Computed values

indium(III) antimonide (InSb) by HSE06 -> atomic volume 35 Å3/atom; vs measured: volume = 34.12 Å³/atom (diffraction)
scheelite-type scandium vanadate [I4$_1$/a], -1.5% biaxial strain in the (001) plane by PBEsol -> atomic volume 10 Å3/atom; vs measured: unstrained ScVO4 (I41/amd): volume = 11.79 Å³/atom (296 K, diffraction)
hexagonal GaCuMn [P6$_3$/mmc], +2.4% biaxial strain in the (11-20) plane by PBEsol -> atomic volume 13 Å3/atom
tetragonal Al$_2$Co$_3$Nb [P4/mmm], at 20 GPa by PBEsol -> atomic volume 11 Å3/atom
trigonal Al$_3$Ga$_2$InSb$_6$ [P3m1], at 3 GPa by LDA -> atomic volume 28 Å3/atom
orthorhombic RuTa [Cmmm] by PET-OMAD-S (machine-learned potential) -> atomic volume 15 Å3/atom; vs measured: RuTa (P4/mmm): volume = 15.79 Å³/atom (diffraction)
monoclinic Zn$_2$TiGe [C2/m] by r²SCAN+D3(BJ)-ATM -> atomic volume 15 Å3/atom
monoclinic NbTa$_2$LiO$_8$ [Cm] by PBEsol -> atomic volume 13 Å3/atom
monoclinic C$_3$IN [P2$_1$/m] by HSE06+D3 -> atomic volume 23 Å3/atom
orthorhombic CuNiRhZr [Pmmm] by PBEsol -> atomic volume 14 Å3/atom
tetragonal Zn$_2$IrSc [I4/mmm] by r²SCAN+SOC -> atomic volume 15 Å3/atom
CuC2NH2Br [P-1] by HSE06+D3 -> atomic volume 14 Å3/atom; vs measured: volume = 13.89 Å³/atom (120 K, diffraction)
cubic Sn$_3$Rh$_4$Nb$_4$Sb [P$\bar{4}$3m], +1% biaxial strain in the (111) plane by HSE03 -> atomic volume 20 Å3/atom
hexagonal SnNi$_3$ [P6$_3$/mmc] by r²SCAN+SOC -> atomic volume 13 Å3/atom; vs measured: volume = 12.89 Å³/atom (diffraction)
hexagonal PdBaTe [P$\bar{6}$m2] by rev-vdW-DF2 -> atomic volume 30 Å3/atom
MgHg3S2Te2 [R3m] by r2SCAN -> atomic volume 30 Å3/atom
rock-salt ScS [Fm-3m] by LAK -> atomic volume 18 Å3/atom; vs measured: volume = 17.23 Å³/atom (diffraction)
orthorhombic TaGa$_2$AsO$_8$ [Cmmm] by LDA -> atomic volume 10 Å3/atom
orthorhombic BiSbIn$_2$O$_6$ [Pmn2$_1$], -1% uniaxial strain along [001] by PBEsol -> atomic volume 13 Å3/atom
BaScPdCd [R3m] by r2SCAN -> atomic volume 30 Å3/atom
cubic GaCuRh$_2$ [Fm$\bar{3}$m] by PBEsol -> atomic volume 13 Å3/atom
Sc2Se3 [R-3c] by HSE06 -> atomic volume 24 Å3/atom
hexagonal InAg$_3$ [P$\bar{6}$m2] by LDA -> atomic volume 17 Å3/atom; vs measured: InAg3 (Pm-3m): volume = 17.79 Å³/atom (diffraction)
tetragonal TaCsAs$_2$ [I$\bar{4}$2d] by r2SCAN -> atomic volume 38 Å3/atom